Computed values

Q: What does r²SCAN give for a neutral Ca-on-Cu antisite in CaCuO2 (space group P4/mmm) (32-atom cell)?
A: The density of states within about 0.4 eV of the Fermi energy is 0.153 states/eV per atom.

Q: What does GGA-PBE give for the trigonal Nb$_3$W$_2$Mo (11$\bar{2}$0) surface (space group P3m1) (9.1 Å thick film)?
A: The E$_{surf}$ is 2.62 J/m².

Task: estimate the GGA-PBE result for Ni6PSn2 (space group P-62m).
Answer: volume 13.5 Å^3/atom

Task: estimate the GGA-PBEsol result for the (110) surface of zinc-blende AlAs (space group F-43m) (6.0 Å film).
Answer: electron affinity (EA) 5.15 eV
In the lab, AlAs (zincblende, F-43m) shows an electron affinity of 3.5 eV (298 K).

Q: What does DFT-LDA give for a neutral missing tin atom (site 1 of 3) in hexagonal SnC (space group P6$_3$mc) (36-atom supercell, Sn-rich conditions) (remark: doubtful: it includes the strain energy of another functional's geometry)?
A: The ΔE$_f$ is 6.52 eV.

Q: What does DFT-LDA give for InGa4N5 (space group I-4)?
A: The computed widest DOS gap near the Fermi level E$_F$ is 1.266 eV and the computed energy gap between occupied and unoccupied states is 1.266 eV.
Experimentally, InGa4N5 (alloy, P63mc) has a band gap of 2.58 eV (film, 51 nm, band-edge photoluminescence peak).

Task: estimate the r²SCAN result for the (11-20) surface of Ga2AlAsSb2 (space group P3m1) (4.2 Å film).
Answer: valence band maximum below the vacuum level 5.30 eV

Task: estimate the GGA-PBE result for NbWSi4 (space group C2/m).
Answer: minimum distance between any two atoms 2.648 angstrom

Q: What does GGA-PBE give for niobium replacing zirconium in hexagonal Zr$_3$Ti$_2$Si$_3$ (space group P6$_3$/mcm) (1 out of 12)?
A: The density of states within about 0.4 eV of the Fermi energy is 0.636 states/eV per atom.

Q: What does rSCAN give for triclinic Zn$_4$Hg$_5$S$_3$Te$_6$ (space group P1) (remark: doubtful: it includes the strain energy of another functional's geometry)?
A: The alloy formation enthalpy from the P3m1 parent compounds Hg$_3$STe$_2$ and Zn$_3$STe$_2$ is 11.28 meV per atom.

Task: estimate the rSCAN result for the orthorhombic ordered Ga$_{0.5}$Al$_{0.5}$P (100) surface (space group Pmn2$_1$) (7.7 Å thick film).
Answer: electron affinity (EA) 3.87 eV

Task: estimate the optB88-vdW result for an isolated sheet of monoclinic TiSn$_2$S$_6$ (space group C2/m) (2-layer stack).
Answer: electron affinity (EA) 6.18 eV

Q: What does DFT-LDA give for an isolated sheet of monoclinic HfZrSe$_2$Te$_2$ (space group P2/m) (1 layer thick) (remark: doubtful)?
A: The work function φ is 5.06 eV.

Q: What does PBE+D3 give for the (010) surface of SiCO4 (space group Cc) (11.7 Å film)?
A: The valence band maximum below the vacuum level is 8.45 eV.

Q: What does GGA-PBE give for the (0001) surface of rhombohedral Bi (space group R-3m) (11.5 Å film)?
A: The work function φ is 4.02 eV.
Experiment gives Bi (α-As type, R-3m) a work function of 4.3 eV.

Task: estimate the DFT-LDA result for Sr2RuSnO6 (space group I4/m, No. 87) (remark: not the ground state).
Answer: formation enthalpy -2.31 eV atom⁻¹